Computed values

Within PBE, the (010) face of HfZrSi2 (space group P21/m) (7.6-Å-thick slab) is found to have an electronic density of states near the Fermi level (within about 0.2 eV) of 0.476 states/eV per atom.
Bi substituting for Ta in TiTaNb2N4 (space group P3m1) (1 in 4) was studied in PBEsol, where its electronic density of states near the Fermi level (within about 0.4 eV) equals 0.321 states/eV per atom.
Within LDA, the (001) face of TiGeSi (space group C2/c) (8.7-Å-thick slab) is found to have a workfunction of 3.90 eV.
InGa2P2As (space group Imm2) was studied in PBE, where its longitudinal sound velocity v_l (polycrystalline) equals 5.059 km s⁻¹, its polycrystalline shear wave velocity equals 2.939 km s⁻¹ and its Debye characteristic temperature from elastic data equals 339.0 K.
The (001) face of γ-CuTi-type ZrAg (13.1-Å-thick slab) was studied in r2SCAN, where its calculated bandgap energy equals 0.00 eV.
Si5GeC6 (space group P31m) was studied in PBEsol, where its D_calc equals 3.727 g cm⁻³, its avg. NN distance r_NN equals 1.890 Å, its a equals 5.368 Å, its c equals 5.092 Å, its mean interatomic distance between silicon and its 4 nearest neighbouring atoms equals 1.889 Å and its mean interatomic distance between germanium and its 4 nearest neighbouring atoms equals 1.970 Å.
rock-salt HfN (space group Fm-3m) was studied in PBE (remark: doubtful: it includes the strain energy of another functional's geometry), where its ΔE_f equals -1.67 eV/atom. Measurements on it find a formation enthalpy of -88.2 kcal/mol (B1, 298 K).
Within PBE0@PBE, an isolated sheet of 24H-CdI2 (space group P3m1) (number of layers: 4) is found to have an electron affinity (EA) of 3.33 eV.
Within PET-OMat-S (machine-learned potential), Fe4Ni (space group Fmmm) is found to have a V/N of 11.4 Å³ per atom.
A substitutional Sn impurity at the Ga site (SnGa) in wurtzite GaAs (substitution level 1/24) was studied in PBE, where its calculated maximum gap around the Fermi energy equals 0.710 eV and its calculated HOMO-LUMO gap equals 0.000 eV. In the lab, undoped GaAs (zincblende, F-43m) shows a band gap of 1.42 eV (297 K, earlier measurement quoted from literature).
Within PBEsol, the (100) face of Ca4AsSbO (space group I4mm) (6.8-Å-thick slab) is found to have an avg. NN distance r_NN of 2.542 Å, a separation of the film's two opposite outermost atomic planes of 5.031 Å and a minimum nearest-neighbour distance of 2.268 Å.
A neutral Zr vacancy defect (VZr) in Hf3ZrC2N2 (space group I4/mmm) (supercell size: 32 atoms) was studied in PBEsol, where its electronic density of states near the Fermi level (within about 0.4 eV) equals 0.185 states/eV per atom.
Within LDA, neutral antisite Mg on the Ti sublattice (MgTi) in SrMg4Ti (space group P-6m2) (36-atom supercell, referenced to the pure elements) is found to have a formation energy E_f of -0.86 eV.
Within r2SCAN, the (11-20) face of Ge3C (space group P-6m2) (5.5-Å-thick slab) (remark: doubtful) is found to have an electronic density of states near the Fermi level (within about 0.2 eV) of 0.197 states/eV per atom.
The (11-20) face of Hg5S3Te2 (space group R3m) (4.4-Å-thick slab) was studied in r2SCAN, where its VBM depth below vacuum equals 5.45 eV.
Na2PtH6 (space group Fm-3m) was studied in r2SCAN, where its a equals 7.248 Å, its D_calc equals 4.310 g cm⁻³, its avg. NN distance r_NN equals 1.845 Å and its minimum nearest-neighbour distance equals 1.638 Å. Experimentally, it has a = 7.34 Å.